Formula  Space group  System  expt.  Method  Remark  Result
Pb7O4(BO3)Br3  C2/c  -  -  SCAN  -  lattice parameter a 16.336 Å; length of lattice vector b 8.936 Å; lattice constant c 21.400 Å; interaxial angle β 97.62 deg
orthorhombic K<sub>2</sub>O<sub>2</sub>  Cmce, no. 64  -  a = 6.736, b = 7.001, c = 6.479 Å (diffraction, on the paper's own axes)  r2SCANh  -  lattice parameter a 6.670 Å; length of lattice vector b 6.950 Å; lattice constant c 6.444 Å
stibnite Sb<sub>2</sub>S<sub>3</sub>  -  -  volume 24.41 Å³/atom (diffraction)  MS2  -  volume 25 Å³ per atom
ZrSi2  Cmcm  -  Young's modulus 234.8 GPa (orthorhombic), Poisson's ratio 0.22  B3LYP  perhaps far from converged in the k-mesh  isotropic modulus of rigidity 91.2 GPa; Young's modulus (isotropic average) 218 GPa; Poisson's ratio of a randomly oriented polycrystal 0.198; elastic stiffness constant C<sub>11</sub> 228 GPa; elastic stiffness constant C<sub>12</sub> 70.7 GPa; elastic stiffness constant C<sub>13</sub> 73.1 GPa
orthorhombic Eu<sub>3</sub>In<sub>2</sub>P<sub>4</sub>  Pnnm, no. 58  -  a = 6.699, b = 16.097, c = 4.271 Å (90 K, diffraction, on the paper's own axes)  r2SCAN0  -  lattice parameter a 6.845 Å; length of lattice vector b 16.107 Å; lattice constant c 4.266 Å
aragonite CaCO<sub>3</sub>  Pnma, no. 62  -  -  revPBE  -  computed minimum vertical gap between the valence and conduction bands 4.33 eV
alpha-SnO  P4/nmm  -  volume 17.48 Å³/atom (diffraction)  r2SCAN0  -  volume 18 Å³ per atom
orthorhombic I  Cmce, no. 64  based on the r²SCAN-rVV10 crystal structure  band gap 1.3 eV  hybrid DFT (HSE06)  -  computed band gap 1.7 eV
orthorhombic Ba<sub>2</sub>YGaTe<sub>5</sub>  Cmc2<sub>1</sub>, no. 36  -  volume 34.73 Å³/atom (153 K, diffraction)  SCAN  -  volume 36 Å³ per atom
cubic TiBr<sub>4</sub>  -  -  formation enthalpy -616.5 kJ/mol, or -1.278 eV/atom (powder, 298.15 K, calorimetry of the direct reaction of titanium with bromine)  revPBE+D3  -  enthalpy of formation -1.1 eV/atom
cubic Y<sub>3</sub>Sc<sub>2</sub>Al<sub>3</sub>O<sub>12</sub>  Ia-3d, no. 230  -  band gap 6.0 eV (garnet, 298 K)  PBE0  -  computed band gap 6.9 eV
farringtonite Mg<sub>3</sub>(PO<sub>4</sub>)<sub>2</sub>  -  -  -  hybrid DFT (HSE06)  -  computed band gap 7.1 eV
monoclinic Pb<sub>3</sub>Bi(PO<sub>4</sub>)<sub>3</sub>  Cc, no. 9  -  -  HSEsol  -  computed band gap 5.1 eV
cubic CaTiO<sub>3</sub>  -  -  a = 3.897 Å (cubic perovskite, high-temperature phase, above 1634 K)  DFT (r2SCAN)  -  lattice parameter a 3.852 Å
monoclinic Ga<sub>2</sub>S<sub>3</sub>  Cc, no. 9  -  Ga2S3 (γ, F-43m): zone-centre LO phonon 10.8 THz (298 K, infrared reflectivity)  revPBE+D3  -  highest zone-center phonon frequency with LO-TO splitting 423 1/cm
BeAlSiO4(OH)  P21/c  -  -  HSE06+D3  -  computed band gap 7.7 eV